Formula	Space group	Case	Method	Remark	Theoretical smallest direct gap [eV]	measured
wurtzite CdS	P63mc	+2% uniaxial strain along [11-20]	HSE06@PBE	-	2.080	unstrained CdS (greenockite, P63mc): band gap = 2.4 eV
cubic perovskite HgCsF3	No. 221	-	HSE06@PBE	-	4.677	-
chalcopyrite LiInTe2	I-42d	+3% biaxial strain in the (001) plane	HSE	-	2.064	unstrained LiInTe2 (tetragonal, I-42d): band gap = 1.5 eV (direct)
AlInN2	R-3m	-	LDA	-	2.338	Al0.5In0.5N (alloy, wurtzite, P63mc): optical gap = 2.56 eV (film, sputtered on sapphire, degenerate n-type 10^20-10^21 cm-3, Burstein-Moss shifted)
Cd2MgS2Se	No. 156	-	LDA	-	0.907	-
WZ AlAs	-	-	GW (G0W0 from PBE)	-	2.480	AlAs (F-43m): smallest direct gap = 3.02 eV
MoWO6	P4mm	-3.6% uniaxial strain along [110]	GW (G0W0 from PBE)	doubtful: the cells may differ in a second way, such as a distortion that only some of them made, so their differences needn't come from the stated change	1.169	-
cubic PbCsBr3	-	-	GW (G0W0 from PBE)	-	2.722	-
zinc-blende ZnS	No. 216	+1.2% biaxial strain in the (001) plane	HSE06@PBE	-	3.036	unstrained ZnS (sphalerite, F-43m): band gap = 3.7 eV (0 K)
InF3	No. 221	-3.6% biaxial strain in the (001) plane, other dimensions held	HSE06@PBE	-	7.285	unstrained InF3 (R-3c): band gap = 8.2 eV
Ti2LaKO6	No. 38	at 2 GPa	HSEsol	-	3.655	-
SnSSe	No. 186	+0.8% biaxial strain in the (0001) plane	LDA	-	0.732	-
Zr2PbCaO6	No. 25	-	SCAN	-	3.608	-
MgCl2	No. 136	-	HSE06@PBE	-	6.126	MgCl2 (R-3m): band gap = 9.2 eV
GaInSSe	-	two-dimensional (2D) nanosheet, +1.5% biaxial strain in its plane	HSE	-	2.438	-
MgCdCl4	-	sheet, +4% uniaxial strain in its plane, at right angles to a shortest lattice vector, other dimensions held	HSE	-	5.773	-
Al8Se5S3	No. 156	on the lattice of Ga8Se5S3	PBE+D3(BJ)	-	1.858	-
HfO2	No. 12	-0.8% biaxial strain in the (100) plane	vdW-DF2	-	4.949	unstrained HfO2 (phase not stated): smallest direct gap = 5.9 eV
Mo4STe7	No. 8	-	LDA	-	0.787	-
AlGa3O6	No. 8	at 2 GPa	PBE+D3	-	2.688	Al0.5Ga1.5O3 (alloy, monoclinic beta, C2/m): band gap = 5.15 eV (film, XPS energy loss onset)
InScSi2O7	No. 5	-	GGA-PBEsol	-	3.587	-
B4N3As	Pmm2	-	r²SCAN	-	0.656	-
Sb2Se3	No. 62	-	PBE+D3(BJ)	-	0.818	smallest direct gap = 1.17 eV (orthorhombic, 298 K)
Pb3ZrTi2O9	P4/mmm	-	r²SCAN	-	1.968	-